DFT results

crystal; symmetry; case; theory; remark; maximum zone-center phonon frequency (no LO-TO splitting) [cm-1]; observed
Ba2CsAsBr2; P-6m2; -1.5% (0001) biaxial strain; DFT-PBE; without LO-TO splitting; 158; -
AlGa2Sb3; Imm2; at a pressure of 6 GPa; DFT-PBE; without LO-TO splitting; 342; -
wurtzite CdS; -; -; DFT-PBE; without LO-TO splitting; 280; CdS (F-43m): highest zone-centre phonon 246 cm⁻¹ (film, 4.1 nm, 100 K, in situ resonant Raman)
Al2PAs; R3m; -0.5% biaxial strain in the (0001) plane; DFT-PBEsol; without LO-TO splitting; 418; -
In2AlP3; I-4m2; -; GFN1-xTB (tight binding); without LO-TO splitting; 365; -
cubic perovskite ZrSrO3; -; -; PET-OMAD-S+D3(BJ) (machine-learned potential); without LO-TO splitting; 581; -
WTiAs2; Imm2; +0.5% (010) biaxial strain; PET-OMat-S (machine-learned potential); without LO-TO splitting; 318; -
FeP; F-43m; -; DFT (LDA); without LO-TO splitting; 473; -
fluorite-type PtAl2; Fm-3m; -; DFT-PBE; without LO-TO splitting; 286; -
SbGaN2; R3m; -; MACE-MPA-0 (machine-learned potential); without LO-TO splitting; 475; -
PbGeSeS3; P1; -; PET-MAD-S 1.6 (machine-learned potential); without LO-TO splitting; 380; -
Pd4GeSi3; Pm; -; PET-OMat-S (machine-learned potential); without LO-TO splitting; 352; -
anatase-type ZrO2; -; -1% (001) biaxial strain; DFT-r2SCAN; without LO-TO splitting; 642; unstrained ZrO2 (monoclinic, P21/c): highest zone-centre phonon 757 cm⁻¹ (highest Raman-active mode, Raman spectroscopy)
Cd2PbSSe2; P-3m1; +3.6% (0001) biaxial strain, out-of-plane dimension fixed; PET-MAD-S 1.6 (machine-learned potential); without LO-TO splitting; 195; -
ScInO3; P63/mmc; -; DFT (LDA); without LO-TO splitting; 661; -
Ir6GeSi2; P-6; -; PET-OMAD-S (machine-learned potential); without LO-TO splitting; 414; -
TiZrSe4; -; ultrathin sheet, in-plane εxx = εyy = +1.6%; DFT-PBE; without LO-TO splitting; 264; -
CaMgAsI; Pmm2; +3% biaxial strain in the (001) plane; DFT-PBEsol; without LO-TO splitting; 321; -
TiO2; P42/nmc; -; PET-OMat-S (machine-learned potential); without LO-TO splitting; 628; TiO2 (rutile, P42/mnm): highest zone-centre phonon 826 cm⁻¹ (Raman-active B2g mode)
In2SeS; R3m; at a pressure of 4 GPa; PBE+D3(BJ); without LO-TO splitting; 282; -
Ga6AsN5; P31m; -; GFN1-xTB (tight binding); without LO-TO splitting; 464; -
RuMo; P-6m2; -0.8% (0001) biaxial strain; DFT (LDA); without LO-TO splitting; 175; -
nitratine (NaNO3); R-3c; -; DFT-PBE; without LO-TO splitting; 1369; NaNO3 (R-3c): highest zone-centre phonon 1384 cm⁻¹ (powder, film, micro-Raman)
Pb3SeTe2; P-3m1; -; DFT-PBEsol; without LO-TO splitting; 130; -